DFT results

With DFT-PBE, we obtain for ordered Ga₀.₅Al₀.₅N (1 0 0) (space group Pmn2₁) (6.3 Å thick film) an ionization energy of 5.83 eV.
Calculations on the (010) surface of MgCdSe2 (space group Pmn21) (8.5 Å film) with DFT-PBE yield an ionization energy of 6.12 eV.
Calculations on rutile TiO₂ (1 0 0) (11.5 Å thick film) with DFT-PBEsol yield an ionization energy of 7.64 eV. Experimentally, TiO2 (P42/mnm) has an ionisation energy of 8.2 eV ((110) face).
With optB86b-vdW, we obtain for a freestanding sheet of ordered GaTe₀.₅Se₀.₅ (space group P3̄m1) (2 monolayers) an ionization energy of 5.51 eV.
With DFT-PBE, we obtain for the (001) surface of TaNO (space group C2/m) (6.4 Å film) an ionization energy of 6.05 eV.
With DFT-HSE06, we obtain for a sheet of PbBr2 an ionization energy of 7.68 eV.
Calculations on InAlS₃ (101̄0) (space group R3̄) (3.7 Å thick film) with DFT (LDA) yield an ionization energy of 6.53 eV.
With r²SCAN+D3(BJ), we obtain for MgGeN₂ (112̄0) (space group P3m1) (6.5 Å thick film) an ionization energy of 5.21 eV.
With DFT-PBE, we obtain for ordered PbS₀.₈Te₀.₂ (0 1 0) (space group C2/m) (4.3 Å thick film) an ionization energy of 4.76 eV.
With DFT-PBEsol, we obtain for a sheet of Si2Ge2H (with Br for the outermost H) an ionization energy of 5.18 eV.
Calculations on CdO (1 1 0) (space group F4̄3m) (7.2 Å thick film) with DFT-PBEsol yield an ionization energy of 5.76 eV.
Calculations on the (100) surface of rutile GeO2 (space group P42/mnm) (4.4 Å film) with HSE06@PBE yield an ionization energy of 9.98 eV.
Calculations on a freestanding sheet of γ-GaSe (4 monolayers) with r²SCAN+rVV10 (remark: doubtful) yield an ionization energy of 5.51 eV. Experiment gives GaSe (P-6m2) an ionisation energy of 5.4 eV (ultraviolet photoemission in ultrahigh vacuum).
With DFT-r2SCAN, we obtain for the (11-20) surface of In2AsSb (space group R3m) (11.2 Å film) an ionization energy of 4.89 eV.
Calculations on LiSbSe₂ (0 1 0) (space group Cm) (11.4 Å thick film) with DFT-PBE yield an ionization energy of 4.95 eV.
With DFT-PBE, we obtain for the (110) surface of CsCl-type CsI (space group Pm-3m) (13.2 Å film) an ionization energy of 4.95 eV. Measurements on CsI (Pm-3m) find an ionisation energy of 6.4 eV (photoemission threshold).
Calculations on CdZn₂S₃ (1 0 0) (space group I4̄m2) (3.9 Å thick film) with HSE06@PBE yield an ionization energy of 6.72 eV.
With rVV10, we obtain for HfZr₂S₆ (101̄0) (space group P3̄m1) (8.1 Å thick film) an ionization energy of 6.59 eV.
Calculations on a sheet of InGaSe2 (space group Cm) (2 layers) with PBE+D3(BJ) yield an ionization energy of 5.54 eV.
With DFT-PBEsol, we obtain for α-LiGaO₂ (112̄0) (space group R3̄m) (7.2 Å thick film) an ionization energy of 5.77 eV.
With PBEsol+D3, we obtain for SiGe₂N₄ (0 1 0) (space group P2₁/m) (7.6 Å thick film) an ionization energy of 5.91 eV.
With PBE+D3(BJ), we obtain for Sr2PbO4-type Cd₂SnO₄ (0 1 0) (14.9 Å thick film) an ionization energy of 5.84 eV.
Calculations on YScN₂ (1 1 0) (space group P4/mmm) (14.2 Å thick film) with DFT-PBE yield an ionization energy of 3.21 eV.
With HSE06+D3(BJ), we obtain for InSb-I (1 1 0) (9.2 Å thick film) an ionization energy of 4.92 eV. Measurements on it find an ionisation energy of 4.84 eV (single crystal, (110) face, 1x1 surface).
Calculations on a neutral oxygen monovacancy in a sheet of LiOH (24-site supercell) with WC (remark: doubtful) yield an ionization energy of 4.84 eV.
With DFT-r2SCAN, we obtain for NaBeAs (112̄0) (space group P6₃/mmc) (3.8 Å thick film) an ionization energy of 4.33 eV.
With DFT-PBEsol, we obtain for beta-Sn₃N₄ (0001) (5.2 Å thick film) an ionization energy of 5.67 eV. In the lab, Sn3N4 (Fd-3m) shows an ionisation energy of 5.9 eV (film).
With DFT-PBE, we obtain for ordered Sc₀.₅In₀.₅N (112̄0) (space group R3̄m) (9.9 Å thick film) an ionization energy of 4.26 eV.
With DFT-PBEsol, we obtain for ordered Si₀.₅Ge₀.₂₅Sn₀.₂₅ (112̄0) (space group P3m1) (10.3 Å slab, dangling bonds saturated with H) an ionization energy of 4.56 eV.
With DFT-PBEsol, we obtain for ordered In₀.₅Al₀.₅N (0 1 0) (space group Pna2₁) (10.0 Å thick film) an ionization energy of 5.59 eV.
With PW91, we obtain for a freestanding sheet of As₂Se₃ (space group C2/m) (layer number N = 1) an ionization energy of 5.16 eV.
Calculations on the (010) surface of Ga3Sb2P (space group Imm2) (18.7 Å film) with DFT-PBE yield an ionization energy of 4.37 eV.